In6WO12 in R-3, (0001) plane strained biaxially by +3%, remaining dimensions unchanged
functional: PBEsol
strain-induced change in total energy: 22.66 meV atom⁻¹
average in-plane normal stress (+ tensile, − compressive): 9.092 GPa

Au2S in Pn-3m, ε_[111] = -0.8%, uniaxial
functional: HSE06
average volume per atom: 24.8 A^3/atom
lab value: unstrained Au2S (Pn-3m): volume = 21.09 Å³/atom (diffraction)

KTlInTaSe4 in I222
functional: PET-OMAD-S (machine-learned potential)
average volume per atom: 29.8 A^3/atom

RbTlPb2Cl6 in R3
functional: LAK
harmonic average of the effective mass of holes over crystal directions: 0.474 m0

Sc2NbB6 in P6/mmm
functional: r²SCAN+rVV10
average volume per atom: 9.6 A^3/atom

Ni2In3 in P-3m1, ε_[11-20] = +1.6%, uniaxial
functional: LDA
density of states within about 0.2 eV of the Fermi energy: 0.334 states/eV per atom
strain-induced change in total energy: 1.760 meV atom⁻¹
uniaxial stress (+ tensile, − compressive): 1.957 GPa

Pb2MgS2Se in P-3m1
functional: LDA (VWN)
remark: doubtful: the gap is so narrow that the bands may be inverted
harmonic average of the effective mass of holes over crystal directions: 0.234 m0

RbLuO2 in P63/mmc
functional: B3LYP
computed Eg (direct): 5.537 eV

SrNiCuSi in P63mc
functional: PBEsol
average volume per atom: 18.5 A^3/atom

ordered Cd0.5Hg0.5S0.25Se0.75 in P3m1
functional: PBEsol
polycrystalline shear modulus in the Voigt-Reuss-Hill approximation: 14.62 GPa
modulus of elasticity (Hill average): 40.19 GPa
C11: 73.65 GPa
C12: 46.22 GPa
C13: 38.92 GPa
C33: 84.47 GPa

LaAl3 in Pmmn
functional: PBEsol
electron-phonon coupling strength λ: 0.378
electronic mean free path ℓ at room temperature: 8.013 nm

NbTi5C6 in P-3m1
functional: HSE06
remark: doubtful: it includes the strain energy of another functional's geometry
heat of formation: -0.98 eV/atom

HfRuIrAl in F-43m, using the TiRuIrAl cell parameters
functional: PET-OMat-S (machine-learned potential)
remark: without LO-TO splitting
top zone-centre optical mode: 325 cm⁻¹

Hf3TaN3 in R3m
functional: SevenNet-0 (machine-learned potential)
polycrystalline shear modulus in the Voigt-Reuss-Hill approximation: 53.49 GPa
modulus of elasticity (Hill average): 147.4 GPa
C11: 282.0 GPa
C12: 178.0 GPa
C13: 162.5 GPa
C33: 248.1 GPa

TiGeN2O in Cc
functional: HSE06
a: 9.763 Å
b-axis length: 5.987 Å
length of lattice vector c: 5.244 Å
mass per unit volume: 3.565 g/cc
average distance from each atom to its closest neighbor: 1.795 Å
β (conventional cell): 90.13 degrees

ordered LaTe0.5S0.5 in R-3m
functional: SevenNet-l3i5 (machine-learned potential)
remark: without LO-TO splitting
top zone-centre optical mode: 234 cm⁻¹

HgSb2S2Cl2 in C2/m
functional: r2SCAN
mass per unit volume: 4.803 g/cc
average distance from each atom to its closest neighbor: 2.710 Å
a: 14.64 Å
b-axis length: 3.882 Å
length of lattice vector c: 7.424 Å
β (conventional cell): 108.3 degrees

AgNCO in Cmcm, biaxially strained by -0.8% in the (010) plane
functional: r²SCAN+D3(BJ)
average volume per atom: 14.5 A^3/atom

Ba2AuIn3 in Cm
functional: PBEsol
density of states within about 0.2 eV of the Fermi energy: 0.722 states/eV per atom

CsHgBrICl in P21/m
functional: r2SCAN
average volume per atom: 43.2 A^3/atom

TiGeO4 in Cmmm
functional: mBJ
computed Eg (direct): 2.496 eV

Hf6TeSe3 in Amm2
functional: r²SCAN+rVV10
mass per unit volume: 10.72 g/cc
average distance from each atom to its closest neighbor: 2.761 Å
a: 5.050 Å
b-axis length: 5.047 Å
average first-shell bond length around the Hf site: 3.109 Å

NaTbO2 in I41/amd, (001) plane strained biaxially by +1%, remaining dimensions unchanged
functional: HSE06
magnetization M: 1.50 Bohr magnetons per atom

RhAl3S6 in R-3
functional: r2SCAN
harmonic average of the effective mass of holes over crystal directions: 2.374 m0

YZrIr2Al in I-4m2
functional: r2SCAN
lowest q = 0 optical phonon frequency ν_opt (minus sign if imaginary): 85.33 cm⁻¹

ZrPt2SSe5 in Cm
functional: rVV10
effective mass of electrons: 0.52 m0

WIr2Si2 in P-3m1
functional: PET-MAD-S 1.6 (machine-learned potential)
remark: doubtful: it relaxed to a cell whose proportions differ from the given one's by over 8%
polycrystalline shear modulus in the Voigt-Reuss-Hill approximation: 32.96 GPa
modulus of elasticity (Hill average): 93.89 GPa
C11: 252.4 GPa
C12: 222.6 GPa
C13: 186.9 GPa
C33: 209.1 GPa

CsRb2BiF6 in R3
functional: r2SCAN
remark: without LO-TO splitting
top zone-centre optical mode: 427 cm⁻¹

SnP in I4mm
functional: PBEsol
θD^el: 313.7 K

BaTi2Ir2 in I4/mmm
functional: PET-OMat-S (machine-learned potential)
lowest q = 0 optical phonon frequency ν_opt (minus sign if imaginary): 92.22 cm⁻¹

ordered Na0.5Li0.5O in P-6m2
functional: RPA@r²SCAN
remark: doubtful: the cell and its end members may not have kept one structure
alloy formation enthalpy from the P-6m2 parent compounds LiO and NaO: 175.7 meV atom⁻¹

Ba2Sr2P2O in I4/mmm
functional: GAM
effective mass of electrons: 0.27 m0